Simulation summary

LDA on rescaled PBEsol geometries run on Mo in No. 229, (210) surface plane, unreconstructed, vicinal to (110) (remark: not checked against measurements) finished: E_vac − E_F = 4.39 eV [measured: Mo (Im-3m): work function 4.55 eV (zero-temperature intercept of linear fit in T)]
RPBE//rev-vdW-DF2 run on TiSi2 in Fddd, (010) surface, outer planes as cut: Ti/Si/Si/Ti at depths of 0.0/0.7/1.4/2.1 Å, axes: 4.8 × 8.3 × 8.5 Å (remark: not checked against measurements) finished: E_vac − E_F = 3.06 eV [measured: TiSi2 (Fddd): work function 4 eV]
r2SCAN meta-GGA run on CW in No. 187, (0001) surface plane, WC-type structure, 17.0 Å slab, with a stepped cut in a cell of 5.82 × 5.82 Å at 60° finished: E_vac − E_F = 5.48 eV [measured: CW (P-6m2): work function 4.3 eV]
r²SCAN+rVV10//rev-vdW-DF2 run on PtAl2 in Fm-3m, (221) surface, outer planes as cut: Al2/Pt/Al2/Pt at depths of 0.0/0.5/1.0/1.5 Å (remark: not checked against measurements; the surface reconstructs far from this termination) finished: E_vac − E_F = 4.21 eV
GGA-PBEsol run on Cu(111) with Ru in a quarter of its top layer (remark: the added element's arrangement is assumed) finished: E_vac − E_F = 5.05 eV
optB88-vdW//rev-vdW-DF2 run on NiSi in Pnma, (201) surface, outer planes as cut: Ni/Si/Ni/Ni at depths of 0.0/0.2/0.3/1.1 Å, axes: 5.2 × 3.4 × 5.6 Å (remark: not checked against measurements) finished: E_vac − E_F = 4.93 eV [measured: NiSi (Pnma): work function 4.82 eV]
GGA-PBEsol run on AlRu in No. 221, (401) surface plane, unreconstructed, vicinal to Al-ended (100), lowest-energy edge termination in PBEsol at midway chemical potentials, whose least coordinated atom is Al with 6 neighbours, with 0.5 more Al atoms per period than the crystal and its terraces would have (remark: not checked against measurements) finished: E_vac − E_F = 3.69 eV
RPBE run on Ta(110) with Al on 1/4 of the lattice sites of the first layer (remark: the added element's arrangement is assumed) finished: E_vac − E_F = 4.29 eV
optB88-vdW//rev-vdW-DF2 run on Rh2Si in Pnma, (101) surface, outer planes as cut: Rh/Si/Rh/Rh at depths of 0.0/0.4/0.6/0.8 Å, axes: 5.5 × 3.9 × 7.4 Å (remark: not checked against measurements) finished: E_vac − E_F = 5.01 eV
LDA on rescaled PBEsol geometries run on Ru in No. 194, (01-19) surface plane, unreconstructed, vicinal to (0001) (remark: not checked against measurements) finished: E_vac − E_F = 5.12 eV [measured: Ru (hexagonal close packed, P63/mmc): work function 4.71 eV]
RPBE//rev-vdW-DF2 run on Si2W in No. 139, (100) surface plane, axes: 3.2 × 3.2 × 7.9 Å (remark: not checked against measurements) finished: E_vac − E_F = 4.84 eV [measured: Si2W (I4/mmm): work function 4.62 eV]
r2SCAN meta-GGA run on Al in No. 225, (310) surface plane, 15.8 Å slab, with a stepped cut in a cell of 6.31 × 7.98 Å finished: E_vac − E_F = 4.27 eV [measured: Al (fcc, Fm-3m): work function 4.19 eV]
optB88-vdW//rev-vdW-DF2 run on Si2Zr in No. 63, (111) surface plane, outer planes as cut: Zr/Zr/Si/Si2 at depths of 0.0/0.7/0.9/1.7 Å, axes: 3.7 × 14.8 × 3.7 Å (remark: not checked against measurements) finished: E_vac − E_F = 3.25 eV [measured: Si2Zr (Cmcm): work function 3.95 eV]
GGA-PBEsol run on Rh(111) with Ni on 1/4 of the lattice sites of the first layer (remark: the added element's arrangement is assumed) finished: E_vac − E_F = 5.23 eV
rev-vdW-DF2 run on NbSi2 in P6422, (10-12) surface, outer planes as cut: Si/NbSi/Nb/NbSi at depths of 0.0/0.4/0.8/1.3 Å (remark: not checked against measurements) finished: E_vac − E_F = 4.40 eV [measured: NbSi2 (P6222): work function 4.18 eV (298 K)]
GGA-PBEsol run on Ir in Fm-3m, (553) surface, unreconstructed, vicinal to (111) (remark: not checked against measurements) finished: E_vac − E_F = 5.41 eV [measured: Ir (fcc, Fm-3m): work function 5.27 eV (298 K)]
optB88-vdW//rev-vdW-DF2 run on CoSi in P213, (110) surface, outer planes as cut: CoSi/Co/Co/CoSi at depths of 0.0/0.7/0.9/1.6 Å (remark: not checked against measurements) finished: E_vac − E_F = 4.81 eV [measured: CoSi (P213): work function 4.87 eV (polycrystal)]
r²SCAN+rVV10//rev-vdW-DF2 run on PtSi in No. 62, (102) surface plane, outer planes as cut: Pt/Si/Pt/Pt at depths of 0.0/0.1/0.7/1.3 Å, axes: 5.7 × 3.6 × 6.0 Å (remark: not checked against measurements) finished: E_vac − E_F = 4.72 eV [measured: PtSi (Pnma): work function 5.4 eV (approximate mid-value of reported values)]
r²SCAN+rVV10//rev-vdW-DF2 run on HfSi in Pnma, (110) surface, outer planes as cut: Si/Hf/Hf/Si at depths of 0.0/0.4/0.9/1.4 Å, axes: 6.9 × 3.8 × 5.2 Å (remark: not checked against measurements) finished: E_vac − E_F = 4.09 eV
PBEsol on r²SCAN+rVV10 geometries run on bare TiN(111), ending in Ti finished: E_vac − E_F = 4.68 eV
r²SCAN+rVV10//rev-vdW-DF2 run on Ni2Si in Pnma, (100) surface, outer planes as cut: Si/Ni/Ni/Ni at depths of 0.0/0.2/0.9/1.3 Å, axes: 5.0 × 3.7 × 7.0 Å (remark: not checked against measurements) finished: E_vac − E_F = 4.80 eV [measured: Ni2Si (Pnma): work function 4.94 eV]
RPBE//rev-vdW-DF2 run on IrSi in No. 62, (102) surface plane, outer planes as cut: Si/Ir/Ir/Si at depths of 0.0/0.6/1.1/1.7 Å, axes: 5.6 × 3.3 × 6.3 Å (remark: not checked against measurements) finished: E_vac − E_F = 4.76 eV [measured: IrSi (Pnma): work function 5.08 eV (photoemission in UHV)]
rev-vdW-DF2 run on AlNi in No. 221, (100) surface plane, outer planes as cut: Al/Ni/Al/Ni at depths of 0.0/1.4/2.9/4.3 Å (remark: not checked against measurements) finished: E_vac − E_F = 4.16 eV [measured: AlNi (Pm-3m): work function 4.8 eV (single crystal, (110) face)]
optB88-vdW//rev-vdW-DF2 run on Pt2Si in No. 139, (213) surface plane, outer planes as cut: Pt/Si/Pt/Pt at depths of 0.0/0.3/0.7/1.3 Å, axes: 4.0 × 4.0 × 6.0 Å (remark: not checked against measurements) finished: E_vac − E_F = 5.36 eV [measured: Pt2Si (I4/mmm): work function 5.6 eV (approximate mid-value of reported values)]